Task: estimate the CHGNet 0.3.0 (machine-learned potential) result for InGaPAs (R3m) (-3% biaxial strain in the (0001) plane).
Answer: V/N 24 Å^3/atom

Q: What does r²SCAN give for CsAuCaTe2 (Cmme)?
A: The V/N is 40 Å^3/atom.

Q: What does r²SCAN give for I2 Li1 Tl1 (No. 63)?
A: The V/N is 37 Å^3/atom.

Task: estimate the LDA result for antiperovskite Mg3NBi (under 20 GPa pressure).
Answer: V/N 14 Å^3/atom

Task: estimate the MACE-MPA-0 (machine-learned potential) result for CaVZnF6 (P312) (+3.6% biaxial strain in the (0001) plane).
Answer: V/N 14 Å^3/atom

Q: What does HSE06 give for In3GaPSb3 (R3m) (at 2 GPa)?
A: The V/N is 30 Å^3/atom.

Q: What does optPBE-vdW give for KNa2P (Fm-3m)?
A: The V/N is 24 Å^3/atom.

Task: estimate the EAM (force field) result for CoCuPd8 (Cmmm) (at 3 GPa).
Answer: V/N 14 Å^3/atom

Task: estimate the PET-MAD-S 1.6 (machine-learned potential) result for F6 Hg1 Rb2 Zn1 (No. 225).
Answer: V/N 16 Å^3/atom

Q: What does PBEsol give for VMnAl2 (F-43m) (-3% uniaxial strain along [110])?
A: The V/N is 13 Å^3/atom.

In the lab, SiP (Cmc21) shows a volume of 20.64 Å³/atom (293 K, diffraction).
Q: What does r2SCAN+D4 give for SiP (P-3m1)?
A: The V/N is 21 Å^3/atom.

Q: What does LDA give for CdMgPt2Al (I-4m2)?
A: The V/N is 17 Å^3/atom.

Q: What does rVV10 give for Hf2 S4 Se4 Sn1 Zr1 (No. 12)?
A: The V/N is 25 Å^3/atom.

Task: estimate the PET-OMat-S (machine-learned potential) result for Al2 As3 Ga2 P1 (No. 42).
Answer: V/N 23 Å^3/atom

Q: What does PBEsol give for Al4 Ni3 Y1 (No. 229)?
A: The V/N is 15 Å^3/atom.

Q: What does PBEsol give for ZrNbCO (P4/mmm)?
A: The V/N is 11 Å^3/atom.

Task: estimate the r2SCAN+rVV10 result for Cs2 H9 Rb1 Zn3 (No. 166).
Answer: V/N 14 Å^3/atom

Q: What does PET-OMat-S (machine-learned potential) give for AlGaN2 (P-4m2) (4 + 4 superlattice)?
A: The V/N is 11 Å^3/atom.

Q: What does HISS give for Al2 As4 Ca2 Sr1 (No. 12)?
A: The V/N is 27 Å^3/atom.

Task: estimate the optB88-vdW result for Ga1 Si2 Y2 (No. 71).
Answer: V/N 21 Å^3/atom

Measurements on unstrained CuAlO2 (P63/mmc) find a volume of 9.99 Å³/atom (diffraction).
Task: estimate the r²SCAN result for 2H delafossite copper(I) aluminate (-3.6% equibiaxial strain in (11-20)).
Answer: V/N 9 Å^3/atom

Experiment gives Mg2SiO4 (Pnma) at ambient pressure a volume of 10.37 Å³/atom (295 K, diffraction).
Task: estimate the PBEsol result for Mg2SiO4 (I-42d) (at 6 GPa).
Answer: V/N 10 Å^3/atom

Q: What does PBEsol give for Rb2Na2STe (P4mm)?
A: The V/N is 32 Å^3/atom.

Q: What does SCAN give for Al1 As1 B2 P2 (No. 119) (+1% equibiaxial strain in (001))?
A: The V/N is 15 Å^3/atom.

Task: estimate the PET-MAD-S 1.6 (machine-learned potential) result for KRbGeAs2 (Ima2).
Answer: V/N 33 Å^3/atom

Q: What does r²SCAN give for N2 Nb1 Zr1 (No. 59)?
A: The V/N is 11 Å^3/atom.

Task: estimate the r2SCAN+SOC result for Ge2 Si1 Sn1 (No. 6) (+2% [010] uniaxial strain).
Answer: V/N 25 Å^3/atom

Task: estimate the PBEsol result for Cu1 Pd2 Sn2 (No. 164).
Answer: V/N 18 Å^3/atom

Task: estimate the PET-OMat-S (machine-learned potential) result for VCoGa2 (P4/mmm).
Answer: V/N 13 Å^3/atom

Experiment gives unstrained BaAl2O4 (P6322) a volume of 14.82 Å³/atom (diffraction).
Task: estimate the PBEsol result for barium monoaluminate (BaAl2O4) (No. 40) (+1% equibiaxial strain in (001)).
Answer: V/N 15 Å^3/atom

Measurements on unstrained AgIn2 (I4/mcm) find a volume of 22.17 Å³/atom (diffraction).
Q: What does PET-MAD-S 1.6 (machine-learned potential) give for φ-AgIn2 (I4/mcm) (-3% biaxial strain in the (001) plane)?
A: The V/N is 22 Å^3/atom.

Task: estimate the r²SCAN result for Ba2 Hf1 O6 Zr1 (No. 123) (-2.4% equibiaxial strain in (001)).
Answer: V/N 14 Å^3/atom